{"compound": "Y3Ni6Zn5", "space_group": "#71", "method": "r²SCAN", "mean atomic volume [Å³ per atom]": 15.5}
{"compound": "zinc-blende ZnS(110)", "space_group": "#216", "method": "r²SCAN", "r2SCAN energy change on adsorption of H2 without dissociation [eV]": -0.06}
{"compound": "NaGaCl4", "space_group": "P212121", "method": "r²SCAN", "mean atomic volume [Å³ per atom]": 26.1}
{"compound": "In2V2O7", "space_group": "#2", "method": "r2SCAN+U", "mean atomic volume [Å³ per atom]": 13.3}
{"compound": "Bi3O2Se3", "space_group": "I4/mmm", "system": "interstitial H", "method": "a hydrogen-like model (on r2SCAN+rVV10's band mass)", "remark": "a hydrogen-like estimate", "depth of the defect's deepest level from the nearer band edge [eV]": 0.00, "donor ionization energy ΔE_D from the conduction band edge [eV]": 0.00}
{"compound": "Ba3Sn2O7", "space_group": "#139", "method": "r2SCAN for the defects, against the other code's G0W0 band edges", "p-type doping limit above the G0W0 VBM [eV]": 1.32, "n-type doping limit below the G0W0 CBM [eV]": -0.59}
{"compound": "Zr8SnSi7", "space_group": "P-1", "system": "compare: mixture", "method": "LDA against the same mixture relaxed again", "LDA energy relative to the mixture of competing phases [meV atom⁻¹]": 50}
{"compound": "NaCu3O2", "space_group": "Ibam", "method": "r2SCAN+U", "ρ [g/cm3]": 5.33, "energy above the convex hull of competing phases [meV atom⁻¹]": 29}
{"compound": "gallium germanium telluride", "space_group": "#166", "method": "r2SCAN+D4", "energy cost of exfoliation per unit area (ΔE_exf) [meV Å⁻²]": 14.0, "exfoliation energy without dispersion correction [meV Å⁻²]": 3.26}
{"compound": "Sc26HfN27F", "space_group": "#216", "system": "spin polarisation off", "method": "r²SCAN", "calculated E_g [eV]": 0.52}
{"compound": "YB", "space_group": "R-3m", "method": "r2SCAN+rVV10", "mean atomic volume [Å³ per atom]": 17.1}
{"compound": "LaPO4", "space_group": "P6222", "method": "HSE06", "calculated E_g [eV]": 7.10, "lab value": "LaPO4 (P21/c): band gap = 8.7 eV"}
{"compound": "ZrVW", "space_group": "#74", "method": "r2SCAN+rVV10", "degree of elongation of the equilibrium particle shape": 1.02, "degree of flatness of the equilibrium particle shape": 1.01, "average surface energy γ_avg of the Wulff particle [J/m^2]": 2.826, "ΔE_f (5 nm particle) [eV atom⁻¹]": 0.319, "particle sphericity from the Wulff construction": 0.97}
{"compound": "V3Si2O8", "space_group": "#14", "method": "HSE06", "calculated minimum direct band gap [eV]": 0.70}
{"compound": "Na3NbO4", "space_group": "C2/m", "method": "HSE06", "calculated E_g [eV]": 5.64}
{"compound": "ordered Mg0.75Zn0.25Se", "space_group": "#215", "method": "HSE06", "valence-band N_v*K* at the HSE06 level": 1.9, "smallest eigenvalue of the HSE06 hole effective mass tensor [mₑ]": 1.13, "m_h* in the heaviest direction (HSE06) [mₑ]": 1.13, "minimum vertical separation between the two highest valence bands near the VBM (HSE06) [eV]": 0.00, "assured hole Fermi surface complexity factor (HSE06)": 1.9, "assured hole density-of-states effective mass (HSE06) [mₑ]": 1.76}
{"compound": "Cu2MnSiSe4", "space_group": "#31", "method": "r2SCAN+rVV10", "maximum on-site magnetic moment [μ_B]": 4.25, "μ_0M_s [T]": 0.00, "energy of the lowest non-ferromagnetic order relative to the ferromagnetic state [meV per magnetic atom]": -6}
{"compound": "PrIrCl", "space_group": "#166", "method": "r2SCAN+rVV10", "ρ [g/cm3]": 7.96, "energy above the convex hull of competing phases [meV atom⁻¹]": 48, "density of states at the Fermi level [per eV per atom]": 0.34}
{"compound": "magnesium boron nitride", "space_group": "#123", "system": "Na at an interstitial site (Na_i)", "method": "the study of a defect (r2SCAN, against HSE06's band edges)", "defect formation energy for a midgap Fermi level, minimized over the allowed atomic chemical potentials [eV]": 3.39, "formation energy of the interstitial with the Fermi level at midgap, referenced to the pure element [eV]": 3.39}
{"compound": "Y3SnSe2", "space_group": "C2/c", "system": "(10-1) surface", "method": "r²SCAN", "surface energy σ [J/m^2]": 0.59}
{"compound": "Hf3InN", "space_group": "#63", "method": "r2SCAN+rVV10", "degree of elongation of the equilibrium particle shape": 1.01, "degree of flatness of the equilibrium particle shape": 1.063, "percentage of total facet area from the dominant form in the equilibrium morphology [%]": 28, "average surface energy γ_avg of the Wulff particle [J/m^2]": 2.13, "ΔE_f (5 nm particle) [eV atom⁻¹]": -0.711, "particle sphericity from the Wulff construction": 0.95}
{"compound": "2H β-gallium(II) selenide", "method": "optB86b-vdW", "calculated E_g [eV]": 0.76, "lab value": "band gap = 2.0 eV"}
{"compound": "YFeAl", "space_group": "#74", "method": "r²SCAN", "remark": "the magnetic order is undecided", "maximum on-site magnetic moment [μ_B]": 2.76, "μ_0M_s [T]": 0.00, "absolute spin polarisation at the Fermi level [%]": 0.00, "energy of the lowest non-ferromagnetic order relative to the ferromagnetic state [meV per magnetic atom]": -4, "lab value": "YFeAl (MgZn2 type, P63/mmc): saturation moment per atom = 0.033 μB"}
{"compound": "Y11Al20VO48", "space_group": "#22", "method": "r²SCAN", "ρ [g/cm3]": 4.53, "energy above the convex hull of competing phases [meV atom⁻¹]": 15, "cohesive energy (E_coh) [eV atom⁻¹]": 6.75}